Li3ScTi4Co2Ni3Ge5 (C2), temperature: 600, bands: hse06, doping: 21
functional: Boltzmann transport with scattering in proportion to the density of states (r²SCAN's bands fitted to HSE06's, with spin-orbit coupling)
thermoelectric power for 10²¹ electrons/cm³ at 600 K assuming a relaxation time inversely proportional to the density of states: -77 uV/K
Seebeck coefficient at 600 K and a hole concentration of 10²¹ cm⁻³ with a scattering rate proportional to the density of states: 119 uV/K

MgPdF6 (P-31c)
functional: r2SCAN
crystal density: 4.34 g cm⁻³
formation energy with respect to competing phases: 9 meV atom⁻¹
cohesive energy of the solid: 3.72 eV per atom
measured: MgPdF6 (LiSbF6 type, R-3): density = 4.21 g/cm³ (X-ray)

bismuth indium telluride BiIn3Te4 (I4/mmm), (100) slab
functional: r²SCAN+rVV10
surface formation energy: 0.38 J/m2

Ca4Y2Pb2CO (P4/mmm)
functional: revTPSS
total magnetic moment per atom: 0.00 μB per atom

indium gallium aluminum antimonide InGa2Al2Sb5 (C2), carriers: holes
functional: PBEsol, with the gap widened to HSE06's
high-frequency dielectric constant with the band gap corrected to the HSE06 value: 12.2
static relative permittivity ε_r with the bandgap opened to match HSE06: 13.7

titanium molybdenum carbide Ti3MoC4 (R-3m)
functional: PBEsol
resistivity of a square wire of width 8 nm at 300 K: 62.5 μΩ cm

PbGeAs2 (I-42d)
functional: HSE06+D3
ΔH_f: 0.12 eV per atom

SbAsSe3 (P3m1)
functional: HSE06, on the structure from r²SCAN+rVV10
ion-clamped dielectric constant from the HSE06 hybrid functional: 21.01

Li5Sc4TiIr4TlSn5 (I-4)
functional: r²SCANh
calculated band-gap energy: 1.48 eV

SrGeO3 (P-1)
functional: r2SCAN
crystal density: 4.59 g cm⁻³
formation energy with respect to competing phases: -40 meV atom⁻¹
cohesive energy of the solid: 5.36 eV per atom
measured: density = 4.47 g/cm³ (triclinic, direct density measurement)

half-Heusler LiMgP
functional: an optimally tuned hybrid
calculated band-gap energy: 2.57 eV
measured: optical gap = 2.43 eV (taken as a direct gap, at an unstated temperature)

SOF2 (Cm)
functional: r²SCAN+rVV10
shear modulus μ: 5 GPa
Young's modulus: 14 GPa

lithium nickel silicide Li2NiSi (P42/mmc), spin-orbit: if heavy
functional: r2SCAN
electrical resistivity of a square nanowire 8 nm wide at 300 K (r2SCAN, with any SOC correction): 28.1 μΩ cm

platinum titanium oxide PtTiO4 (Cmmm), (100) slab
functional: r²SCAN+U
WF: 6.34 eV

intermetallic HfMn3Co4 (P4/mmm)
functional: r2SCAN
ΔH_f: -0.23 eV per atom

Cd3ZnSe4 (P-43m)
functional: HSEsol
clamped-ion dielectric permittivity ε(∞): 6.28
lowest optical phonon frequency at Γ: 46 cm^-1
highest Γ-point phonon frequency including LO–TO splitting: 224 cm^-1

lutetium molybdenum oxide Lu2MoO6 (P2/c), temperature: 300
functional: HSE06
c-axis κ_l at T = 300 K obtained by solving the BTE at the HSE06 level: 3.50 W/m·K

magnesium aluminum oxide MgAl2O4 (R-3)
functional: r2SCAN
calculated band-gap energy: 4.86 eV

cesium potassium oxide Cs3KO (P63/mmc)
functional: r2SCAN
calculated band-gap energy: 0.20 eV

W4Re3CN2 (P-6m2)
functional: r2SCAN
shear modulus μ: 197 GPa
Young's modulus: 507 GPa

strontium zirconium nitride SrZr2N3 (P-3m1)
functional: r2SCAN
total magnetic moment per atom: 0.00 μB per atom

palladium platinum selenide PdPtSe2 (Pmmm), carriers: both
functional: HSE06
effective mass m* of electrons along the axis of smallest mass from the HSE06 hybrid functional: 0.55 m0
HSE06 electron effective mass along the heaviest direction: 0.91 m0
assured m*_DOS,e (HSE06): 0.71 m0
HSE06 Fermi surface complexity factor for electrons: 1.1
assured Fermi surface complexity factor for electrons from HSE06: 1.1
minimum vertical separation between the two lowest conduction bands near the CBM (HSE06): 1.96 eV

calcium iridium boride CaIr4B4 (P42/n)
functional: PBEsol
crystal density: 12.53 g cm⁻³
formation energy with respect to competing phases: -16 meV atom⁻¹
N(E_F): 0.48 per eV per atom

KLaP2Se6 (P21/c)
functional: r²SCAN+rVV10
crystal density: 4.38 g cm⁻³
formation energy with respect to competing phases: -44 meV atom⁻¹
cohesive energy of the solid: 3.86 eV per atom

CsRbCdSiSe4 (C2/c)
functional: Boltzmann equation in r²SCAN+rVV10
wave-like tunneling fraction of the lattice thermal conductivity at 300 K from r2SCAN with van der Waals corrections: 37 %
lattice thermal conductivity anisotropy ratio κ_max/κ_min at 300 K (BTE, r2SCAN): 1.50
r2SCAN BTE phonon thermal conductivity κ_ph in the direction of poorest heat conduction at 300 K: 0.28 W/m·K
mean phonon Γ/ω (r2SCAN+vdW, 300 K): 4.2 %
κ_l,avg (300 K, phonon BTE, r2SCAN): 0.37 W/m·K

ordered Sc1.5Al0.5N (P63/mmc)
functional: anisotropic Eliashberg theory in r²SCAN
T_c (anisotropic Eliashberg, r2SCAN, any SOC correction included): 4.3 K

magnesium nickel phosphide MgNi4P3 (P4/mmm)
functional: anisotropic Eliashberg theory in r²SCAN
T_c (anisotropic Eliashberg, r2SCAN, any SOC correction included): 0.4 K

calcium yttrium oxide Ca3YO4 (C2/m), (101) slab
functional: r2SCAN
WF: 3.13 eV

rubidium lanthanum indium iodide RbLaIn4I8 (P1)
functional: r²SCAN+rVV10
maximum M_2 (longitudinal acoustic mode): 419.51 10⁻¹⁵ s³/kg
Brillouin figure (n⁷p²/ρv)_max: 3522 10⁻⁹ m² s/kg
pressure dependence of the mean index of refraction d⟨n⟩/dP: 102.63 10⁻³ per GPa

Y4As3 (R-3m)
functional: anisotropic Eliashberg theory in r²SCAN
superconducting transition temperature from anisotropic Eliashberg theory with the r2SCAN functional: 0.0 K

gallium oxide GaO (Amm2)
functional: r2SCAN
atomic volume: 16.9 Å³/atom

YSbO3 (Pnma)
functional: r²SCAN+rVV10
crystal density: 5.89 g cm⁻³
formation energy with respect to competing phases: 149 meV atom⁻¹
cohesive energy of the solid: 5.76 eV per atom